Calculated properties

Compound, Symmetry, Case, Functional, Remark, Result, measured
GeS, P63mc, "sheet, 1 layer", rev-vdW-DF2, doubtful, conduction band minimum below the vacuum level 4.21 eV, GeS (Pnma): electron affinity 4.11 eV (photoemission ionisation energy minus band gap)
Ti₂NbGe₂, P4/mbm, "neutral Nb on the Ti site, 40-atom cell", PBEsol, -, average DOS within approximately ±0.4 eV of the Fermi level 0.506 states/eV per atom, -
Pb₃SnSe₃Te, Amm2, "neutral Te vacancy defect, 32-atom cell, from the pure elements", mBEEF, doubtful: it includes the strain energy of another functional's geometry, energy of formation 2.14 eV, -
HfPdNiAl, P3̄m1, "neutral Al interstitial, 32-atom cell", PBEsol, -, average DOS within approximately ±0.4 eV of the Fermi level 0.509 states/eV per atom, -
Zr₅Fe₄Co, P4/mmm, -, HSE06, -, average DOS within approximately ±0.2 eV of the Fermi level 0.525 states/eV per atom; degree of spin polarisation around EF -4.62 %; maximum site-projected spin moment 2.617 μ_B, -
In₃Al₃P₄As₂, P3m1, "neutral P vacancy defect (site 3 of 4), 36-atom cell", DD-PBE0, doubtful, net spin magnetization integrated over the cell 1 μ_B, -
SrAgBiSe₃, P2₁/m, -, LDA, doubtful: it includes the strain energy of another functional's geometry, heat of formation -0.83 eV/atom, -
Sn₃AsTe₂, C2/m, "(001) surface, 19.7 Å film", LDA, -, average DOS within approximately ±0.2 eV of the Fermi level 0.440 states/eV per atom, -
In₂Al₃P₂As₃, C2, -, LC-ωPBE, -, calculated largest energy gap near the Fermi level 6.293 eV; calculated gap between the highest occupied and lowest unoccupied levels 6.293 eV, -
K₃CrO₈, I4̄2m, "Ba dopant on a K site (12-fold site), 1 in 6", PBEsol+SOC, -, net spin magnetization integrated over the cell 2.994 μ_B; maximum site-projected spin moment 1.510 μ_B; magnitude of the largest atomic orbital magnetic moment 0.041 μ_B, -
In₃Al₃P₅Sb, Cm, "neutral Al vacancy defect (next to 3 P and 1 Sb), 36-atom cell, from the pure elements", LDA, doubtful: it includes the strain energy of another functional's geometry, energy of formation 3.20 eV, -
In₂Al, C2/c, "(001) surface, 6.7 Å film", r2SCAN+D3(BJ)-ATM+SOC, -, work function φ 4.13 eV, -
Co₃Ag₄Cu₅, P3m1, -, HISS, -, average DOS within approximately ±0.4 eV of the Fermi level 0.253 states/eV per atom; degree of spin polarisation around EF -12.32 %; maximum site-projected spin moment 1.953 μ_B, -
RbO₈, C2/m, "(100) surface, 10.5 Å film", PBEsol, -, surface energy 0.04 J/m^2, -
In₄GaAs₄Sb, Imm2, "(010) surface, 8.6 Å film", r²SCAN, -, valence band maximum below the vacuum level 4.85 eV, -
LaZnSi, P6̄m2, "Li dopant on a Zn site, 1 in 8", HSE06, -, average DOS within approximately ±0.4 eV of the Fermi level 0.510 states/eV per atom, -
Hf₄Ti₂SiGe₃, Amm2, -, PET-OMat-S (machine-learned potential), -, bulk modulus K 136 GPa, -
Sr₂SeBr₂, R3̄m, -, PBEsol+D3(BJ)+SOC, -, effective mass of electrons 0.71 m0, -
Ba8Te2SeSI4, Immm, -, PET-OMAD-S (machine-learned potential), -, average volume per atom 38.1 Å³ per atom, -
AlB2PAs2, Imm2, "neutral As vacancy, 30-atom cell", r²SCAN, -, average outward relaxation of the first-neighbor shell around the defect 0.244 angstrom; maximum host-atom displacement 0.508 angstrom, -
ScHOSe, P2₁/m, -, PBEsol, -, hole effective mass (harmonic mean over directions) 0.614 m0, -
PtAg₃, Pm3̄m, "Fe dopant on an Ag site, 16.7% Fe", PBEsol, -, average DOS within approximately ±0.4 eV of the Fermi level 0.575 states/eV per atom; degree of spin polarisation around EF -55.27 %; net spin magnetization integrated over the cell 3.746 μ_B; maximum site-projected spin moment 3.237 μ_B, -
Sr₂P, R3̄m, "(112̄0) surface, 8.9 Å film", r²SCAN, -, surface energy 0.61 J/m^2, -
Al₅P₄Sb, Cm, "neutral P vacancy defect (site 3 of 4), 30-atom cell, from the pure elements", rev-vdW-DF2, doubtful: it includes the strain energy of another functional's geometry, energy of formation 4.16 eV, -
thenardite-type Cd₂SiO₄, -, "(001) surface, 5.9 Å film", HSE06, -, "calculated direct gap Eg,dir 2.874 eV", -
Ru₂CuAl₃, Pmma, "(100) surface, 10.4 Å film", HSE12s, -, calculated energy gap 0.00 eV, -
Cs₂SnCl₂At₂, I4/mmm, -, HSE06, -, average volume per atom 45.1 Å³ per atom, -
Zn7Al, Fm-3m, "neutral Al vacancy, 32-atom cell, Al-rich", TM, doubtful: it includes the strain energy of another functional's geometry, energy of formation 0.82 eV, -
SnGeTe₃, -, "In dopant on a Ge site in a sheet, 1 in 6", HSE06, -, substitution energy -0.01 eV, -
Ag₃Al₅, P2/m, "neutral Ag on the Al site (next to 3 Ag and 9 Al), 32-atom cell, Ag-rich", PBEsol, -, energy of formation -0.05 eV, -
Rh₄NiIn₅, P4/mmm, "(110) surface, 8.8 Å film", HSE06, -, work function φ 4.47 eV, -
MgZn4Se4Te, Cm, "(010) surface, 4.1 Å film", PBEsol, -, calculated energy gap 2.54 eV, -